DFT results

cubic BAs (F-43m) (-1.6% biaxial strain in the (001) plane) was studied in PET-OMat-S (machine-learned potential) (remark: without LO-TO splitting), where its highest-frequency Γ mode without LO–TO splitting equals 703 cm⁻¹. When unstrained BAs (zinc blende, F-43m) is measured, the highest zone-centre phonon is 698 cm⁻¹ (single crystal, 294 K, Raman spectroscopy).

A 2D sheet of PbSe (lead monoselenide) was studied in PBEsol (remark: without LO-TO splitting), where its highest-frequency Γ mode without LO–TO splitting equals 171 cm⁻¹.

Within CHGNet 0.3.0 (machine-learned potential), 2H delafossite copper(I) aluminate (remark: without LO-TO splitting) is found to have a highest-frequency Γ mode without LO–TO splitting of 702 cm⁻¹. As measured, CuAlO2 (rhombohedral delafossite, R-3m) has a highest zone-centre phonon of 767.2 cm⁻¹ (Raman spectroscopy).

Within LDA, Sc3InN4 (Cmmm) (remark: without LO-TO splitting) is found to have a highest-frequency Γ mode without LO–TO splitting of 635 cm⁻¹.

Cu3Au-type PtNi3 (P = 8 GPa) was studied in LDA (remark: without LO-TO splitting), where its highest-frequency Γ mode without LO–TO splitting equals 293 cm⁻¹.

Within PET-MAD-S 1.6+D3(BJ) (machine-learned potential), GaB5N4P2 (Amm2) (remark: without LO-TO splitting) is found to have a highest-frequency Γ mode without LO–TO splitting of 1420 cm⁻¹.

Within PBEsol, GaInN2 (R3m) (remark: without LO-TO splitting) is found to have a highest-frequency Γ mode without LO–TO splitting of 647 cm⁻¹.

TiYAl2O6 (P4/mmm) was studied in MACE-MPA-0 (machine-learned potential) (remark: without LO-TO splitting), where its highest-frequency Γ mode without LO–TO splitting equals 854 cm⁻¹.

MoSiC2 (P3m1) (under uniaxial strain of +1.5% in the [0001] direction) was studied in PBEsol (remark: without LO-TO splitting), where its highest-frequency Γ mode without LO–TO splitting equals 778 cm⁻¹.

Within PET-OMat-S (machine-learned potential), In2B3N3P2 (Cm) (remark: without LO-TO splitting) is found to have a highest-frequency Γ mode without LO–TO splitting of 1016 cm⁻¹.

MgSc2GeO6 (P2_1/c) (P = 5 GPa) was studied in r²SCAN (remark: without LO-TO splitting), where its highest-frequency Γ mode without LO–TO splitting equals 732 cm⁻¹.

CdZn2O3 (Imm2) (+0.75% isotropic strain within the (001) plane) was studied in PET-MAD-S 1.6 (machine-learned potential) (remark: without LO-TO splitting), where its highest-frequency Γ mode without LO–TO splitting equals 540 cm⁻¹.

Within CHGNet 0.3.0 (machine-learned potential), Sc4AlN5 (I4/mmm) (P = 2.5 GPa) (remark: without LO-TO splitting) is found to have a highest-frequency Γ mode without LO–TO splitting of 664 cm⁻¹.

Within BLYP, rock-salt scandium(III) nitride (remark: without LO-TO splitting) is found to have a highest-frequency Γ mode without LO–TO splitting of 256 cm⁻¹. In experiments on ScN (Fm-3m), the highest zone-centre phonon is 340.7 cm⁻¹ (film, spectroscopic ellipsometry).

Within r²SCAN, Hg2SSe (P3m1) (under uniaxial strain of -1% in the [0001] direction) (remark: without LO-TO splitting) is found to have a highest-frequency Γ mode without LO–TO splitting of 241 cm⁻¹.

Zn2Mn3O5 (I4/mmm) was studied in MACE-MPA-0 (machine-learned potential) (remark: without LO-TO splitting), where its highest-frequency Γ mode without LO–TO splitting equals 413 cm⁻¹.

SrPbBr4 (P4/nmm) was studied in PET-MAD-S 1.6+D3(BJ) (machine-learned potential) (remark: without LO-TO splitting), where its highest-frequency Γ mode without LO–TO splitting equals 171 cm⁻¹.

Within SevenNet-l3i5 (machine-learned potential), Lu3In2P5 (C2/m) (remark: without LO-TO splitting) is found to have a highest-frequency Γ mode without LO–TO splitting of 286 cm⁻¹.

Within MACE-MPA-0 (machine-learned potential), Mg5STe4 (R3m) (remark: without LO-TO splitting) is found to have a highest-frequency Γ mode without LO–TO splitting of 342 cm⁻¹.

Zn2SnSiO6 (R3) was studied in PBE (remark: without LO-TO splitting), where its highest-frequency Γ mode without LO–TO splitting equals 664 cm⁻¹.

HfZrC2 (R-3m) (+1% isotropic strain within the (0001) plane) was studied in PBE (remark: without LO-TO splitting), where its highest-frequency Γ mode without LO–TO splitting equals 666 cm⁻¹.

Within r²SCAN, Ca2ZnN2 (I4/mmm) (under uniaxial strain of +2.4% in the [110] direction) (remark: without LO-TO splitting) is found to have a highest-frequency Γ mode without LO–TO splitting of 693 cm⁻¹.

Zn3HgS2Se2 (Pmm2) was studied in PET-OMat-S (machine-learned potential) (remark: without LO-TO splitting), where its highest-frequency Γ mode without LO–TO splitting equals 297 cm⁻¹.

WRu (Cmmm) (in the unit cell of WMo) was studied in LDA (remark: without LO-TO splitting), where its highest-frequency Γ mode without LO–TO splitting equals 178 cm⁻¹.